DFT-LDA gives Hg2Cd4SeTe5 (space group P3m1) a volume of 31.7 Å3/atom. AM05 predicts that barium aluminate (BaAl₂O₄) (space group Ama2) (biaxial ε∥ = +2%, (001) plane) has a volume of 15.3 Å3/atom. Measurements on unstrained BaAl2O4 (P6322) find a volume of 14.88 Å³/atom (diffraction). optB88-vdW predicts that Ga₅Rh₄Ru (space group P4/mmm) has a volume of 14.2 Å3/atom. r2SCAN meta-GGA predicts that Rb₃TeF (space group Pm-3m) (biaxial ε∥ = +1%, (001) plane) has a volume of 34.2 Å3/atom. HSE06 hybrid DFT gives BaPdTe (space group I41md) a volume of 29.5 Å3/atom. PET-MAD-S 1.6 (machine-learned potential) gives Re₃Si₄ (space group I4/mmm) (at 16 GPa) a volume of 12.3 Å3/atom. r2SCAN meta-GGA gives anti-ThCr2Si2-type BiGd₂O₂ (+1% [001] uniaxial strain) a volume of 21.0 Å3/atom. PET-OMat-S (machine-learned potential) predicts that MnPt5 (space group Cmmm) has a volume of 15.3 Å3/atom. TM gives La₃Sb₂Te (space group P-3m1) a volume of 33.8 Å3/atom. r2SCAN meta-GGA predicts that In₂ScN₃ (space group P3m1) (biaxial ε∥ = -1%, (0001) plane) has a volume of 15.1 Å3/atom. HSE06 hybrid DFT predicts that CuRhMg₄ (space group P4/mmm) has a volume of 17.3 Å3/atom. r2SCAN+SOC predicts that SnSi5P8 (space group Pm) (remark: doubtful: the cells may differ in a second way, such as a distortion that only some of them made, so their differences needn't come from the stated change) has a volume of 22.7 Å3/atom. HSE06 hybrid DFT gives Ag₃SO₄F (space group P-43m) a volume of 14.3 Å3/atom. r2SCAN meta-GGA predicts that Hg3STe2 (space group Imm2) has a volume of 32.1 Å3/atom. HISS predicts that InAgSeS (space group Pm) has a volume of 26.5 Å3/atom. PET-OMat-S (machine-learned potential) predicts that RhAu (space group Fddd) has a volume of 16.0 Å3/atom. SevenNet-l3i5 (machine-learned potential) predicts that ordered Cs₀.₅Rb₀.₅KZnO₂ (space group Amm2) has a volume of 24.0 Å3/atom. rigid-ion Morse (force field) predicts that GeTiO₄ (space group Pmmm) has a volume of 9.9 Å3/atom. r2SCAN meta-GGA gives PbCdK₂O₄ (space group P2/m) a volume of 15.4 Å3/atom. DFT-LDA predicts that W2IrRu (space group I4/mmm) has a volume of 14.5 Å3/atom. rVV10 predicts that IBr₃ (space group P-1) has a volume of 34.6 Å3/atom. HSE06 hybrid DFT gives ordered Ge₀.₅Si₂.₅N₄ (space group F-43m) (+0.8% [111] uniaxial strain) a volume of 8.5 Å3/atom. HISS predicts that RuPtO4 (space group Cmmm) (-2.4% biaxial strain in the (001) plane) has a volume of 10.0 Å3/atom. rVV10 gives PdSe₂Br₆ (space group P-1) (at 2 GPa) a volume of 27.6 Å3/atom. DFT (PBEsol) predicts that VLi₃S₂Se₂ (space group Cmm2) has a volume of 26.8 Å3/atom. r2SCAN+rVV10 predicts that FeRbO₆Cl (space group P312) has a volume of 13.3 Å3/atom. vdW-DF3-opt2 gives ordered YRh₂Al₀.₅Ga₁.₅ (space group Amm2) a volume of 17.6 Å3/atom. r2SCAN+D3(BJ)-ATM predicts that YScIn2N4 (space group C2/m) has a volume of 12.7 Å3/atom. HSE06 hybrid DFT gives Al5NAsP2Sb (space group Cm) a volume of 19.8 Å3/atom. HSE06+D3(BJ) predicts that SbN₂Se₂ (space group C2/m) has a volume of 24.5 Å3/atom. DFT (PBEsol) predicts that AuAg₃Ta₄Zr₄ (space group I4mm) has a volume of 18.6 Å3/atom. MACE-MPA-0 (machine-learned potential) gives Al₅Ge (space group Cmmm) a volume of 16.8 Å3/atom.